When macedonite (TiPbO₃) is calculated with HSEsol, the theoretical lowest direct band-gap energy E_dir is 3.460 eV.

When VNaOSe [Pmm2, orthorhombic] is calculated with PBEsol, the density ρ is 3.711 g/cm3, the mean nearest-neighbour distance is 2.128 Å, the unit-cell parameter a is 3.434 Å, the lattice parameter b is 4.301 Å, the c-axis lattice parameter is 5.116 Å and the average of the 4 shortest interatomic distances from the Na site is 2.617 Å.

When PdIrTi₂Si₄ [Pm, monoclinic] (uniaxial strain ε = -0.75% along [010]) is calculated with r²SCAN, the theoretical E_g is 0.0 eV.

We ran PET-MAD-S 1.6 (machine-learned potential) on Cu2In2SeS3 [C2] and found that its K_0 is 67 GPa.

We ran PBE on PdMn₈Si₂Sb₄ [I4̄2m, tetragonal] and found that its unit-cell parameter a is 9.827 Å and its c-axis lattice parameter is 4.779 Å.

In the lab, unstrained CoSbS (Pmn21) shows a volume of 17.15 Å³/atom (diffraction). We ran MACE-MPA-0+D3(BJ) (machine-learned potential) on CoSbS [P2₁3, cubic] (-2.4% equibiaxial strain in (001)) and found that its atomic volume is 16 Å^3/atom.

We ran PBEsol on Mg2HgZnS4 [Cm] and found that its lowest zone-center optical phonon frequency (negative if imaginary) is 35.50 cm-1.

When Al5InN6 [P31m] is calculated with r²SCAN, the lowest zone-center optical phonon frequency (negative if imaginary) is 177.4 cm-1, the ⟨ε_∞⟩ is 4.616, the long-wavelength index of refraction (isotropic average) is 2.148 and the refractive index difference n_e − n_o is 0.047.

We ran WC on Pd₂PtIrSi₄ [Pm, monoclinic] (remark: doubtful: it includes the strain energy of another functional's geometry) and found that its formation energy per atom is -0.7 eV atom⁻¹.

We ran PBE on TiSiO₄ [P6̄m2, hexagonal] ([112̄0] axis strained by +1%, remaining dimensions unchanged) and found that its lowest zone-center optical phonon frequency (negative if imaginary) is 21.70 cm-1, its ⟨ε_∞⟩ is 2.602 and its long-wavelength index of refraction (isotropic average) is 1.613.

We ran HSE03 on Ti₂CaSrO₆ [Cmmm, orthorhombic] ((001) biaxial strain, ε_∥ = +2%, ε_⊥ = 0) and found that its theoretical E_g is 3.0 eV.

We ran SCAN on CuNi₄La [P6̄m2, hexagonal] and found that its magnetization M is 0.2 μB per atom.